DFT results

ordered Mg0.5Cd0.5S in I-42d by DFT (r2SCAN) => volume 23.9 Å³/atom
molybdenum technetium silicide MoTc2Si in P4/mmm by DFT (PBEsol) => volume 13.8 Å³/atom
YFeO3 (yttrium orthoferrite) in R3c by r²SCAN+U => volume 11.7 Å³/atom [lab value: YFeO3 (Pnma): volume 11.19 Å³/atom (diffraction)]
YTiRuO6 in Pmn21 by DFT (r2SCAN) => volume 11.4 Å³/atom
barium mercury tin phosphide BaHgSnP2 in Cc by r²SCANh => volume 27.2 Å³/atom
delafossite CuO2Y in R-3m by r²SCAN+U => volume 15.3 Å³/atom
ZnTiO3 in P21/c by r²SCANh => volume 10.0 Å³/atom
cubic palladium disulfide by DFT (r2SCAN) => volume 17.4 Å³/atom [lab value: PdS2 (Pbca): volume 18.99 Å³/atom (diffraction)]
Sc2ZrN2 in Immm by DFT (r2SCAN) => volume 14.2 Å³/atom
ordered Cd0.75Zn0.25Se in P-43m by HSEsol => volume 26.4 Å³/atom
ThSe in Fm-3m by DFT (r2SCAN) => volume 26.2 Å³/atom [lab value: volume 25.35 Å³/atom (diffraction)]
B6Be4O12S in R3c by DFT (r2SCAN) => volume 7.9 Å³/atom
Cs2Zn3SiTe6 in C2/c by r²SCAN+rVV10 => volume 35.0 Å³/atom
KSrBiTeO6 in P21 by DFT (r2SCAN) => volume 14.7 Å³/atom
Zr2ZnSi2As2 in P-4m2 by DFT (PBEsol) => volume 17.9 Å³/atom
lithium barium rhenium hydride LiBa2ReH6 in Fm-3m by DFT (r2SCAN) => volume 13.0 Å³/atom